At the SevenNet-0 (machine-learned potential) level, Ti3GeO8 [Pmmm] shows a cell volume per atom of 10.5 Å³/atom.
At the PBEsol level, the lanthanum nickel palladium arsenide La2NiPd3As4 [C222] shows a cell volume per atom of 18.4 Å³/atom.
At the AM05 level, the Nb-Ru-Co compound NbRu3Co2 [P-6m2] shows a cell volume per atom of 13.0 Å³/atom.
At the PBEsol level, GaCuSeTe [I212121] shows a cell volume per atom of 24.1 Å³/atom.
At the HSE06 level, the palladium gallium boride Pd3Ga2B [Pmm2] shows a cell volume per atom of 13.9 Å³/atom.
According to PBEsol, CdO [Pm-3n] has a cell volume per atom of 19.8 Å³/atom. In the lab, CdO (Fm-3m) shows a volume of 12.94 Å³/atom (diffraction).
At the PBEsol level, the indium gallium aluminum oxide In2GaAlO6 [P-6m2] (+1.6% biaxial strain in the (0001) plane) shows a cell volume per atom of 11.4 Å³/atom.
According to LDA, alpha-SnS (+2% biaxial strain in the (100) plane) has a cell volume per atom of 23.6 Å³/atom. Experimentally, unstrained SnS (Pnma) has a volume of 24.54 Å³/atom (diffraction).
According to PET-OMat-S (machine-learned potential), ferroelectric LiNbO3 [R3c] (+2.4% uniaxial strain along [0001]) has a cell volume per atom of 11.2 Å³/atom. When unstrained LiNbO3 (R3c) is measured, the volume is 10.63 Å³/atom (293 K, diffraction).
According to MACE-MPA-0 (machine-learned potential), Mn2OSe [P3m1] (at 1 GPa) has a cell volume per atom of 19.7 Å³/atom.
According to TM, ScTiB4 [P6/mmm] (2 + 2 superlattice) has a cell volume per atom of 9.1 Å³/atom.
According to HSE06+D3, Ir4SO3Cl4 [P3m1] has a cell volume per atom of 16.4 Å³/atom.
According to PBEsol, CoV2O6 [C2/m] has a cell volume per atom of 12.5 Å³/atom. Experimentally, CoV2O6 (C2) has a volume of 11.12 Å³/atom (diffraction).
At the PBEsol level, the silver sodium tin chloride AgNaSn2Cl6 [R3] shows a cell volume per atom of 27.4 Å³/atom.
At the PBEsol level, the titanium vanadium oxide TiV3O6 [R3] (remark: doubtful) shows a cell volume per atom of 9.6 Å³/atom.
At the HSE06 level, zinc-blende GaSb [F-43m] (at 1.5 GPa) shows a cell volume per atom of 28.1 Å³/atom.
According to PBEsol, the titanium vanadium germanide TiVGe [Ima2] has a cell volume per atom of 14.7 Å³/atom.
According to rVV10, As2SSe2 [R-3m] (+3% biaxial strain in the (0001) plane) has a cell volume per atom of 23.9 Å³/atom.
According to LDA, the Ti-V compound TiV3 [P4/nmm] has a cell volume per atom of 13.4 Å³/atom.
According to HSE06, Ag2HgGeTe4 [I-42m] (+1.5% biaxial strain in the (100) plane) has a cell volume per atom of 32.7 Å³/atom.
According to GFN1-xTB (tight binding), GeSi2 [P-3m1] (+1.5% biaxial strain in the (0001) plane) has a cell volume per atom of 23.3 Å³/atom.
At the PBEsol level, In4NP2Bi [P3m1] shows a cell volume per atom of 25.2 Å³/atom.
At the PBEsol level, the Ca-La-Pt compound CaLaPt4 [C2/m] shows a cell volume per atom of 21.7 Å³/atom.
At the HSE06 level, Zn8SO7 [P3m1] shows a cell volume per atom of 12.8 Å³/atom.
At the MACE-MPA-0 (machine-learned potential) level, Ca2PF [Pmmn] (+3% biaxial strain in the (001) plane) shows a cell volume per atom of 22.2 Å³/atom.
At the LDA level, the magnesium mercury zinc telluride MgHgZn2Te4 [Cm] shows a cell volume per atom of 29.5 Å³/atom.
According to SG4, Ti3Nb3C4N2 [P4mm] has a cell volume per atom of 10.3 Å³/atom.
According to rev-vdW-DF2, Sb2S2Te [R-3m] (-0.75% biaxial strain in the (0001) plane) has a cell volume per atom of 26.7 Å³/atom.
According to PBEsol, the lead aluminum tantalum oxide Pb2AlTaO6 [Fm-3m] has a cell volume per atom of 12.0 Å³/atom.
At the r²SCAN level, CaRu2GeAs [I4mm] (-0.5% biaxial strain in the (100) plane) shows a cell volume per atom of 17.9 Å³/atom.
According to PET-OMat-S (machine-learned potential), BeS [Fm-3m] has a cell volume per atom of 12.5 Å³/atom.
According to r²SCAN, Ca4AsSeSCl [I-4m2] (+1% uniaxial strain along [100]) has a cell volume per atom of 25.4 Å³/atom.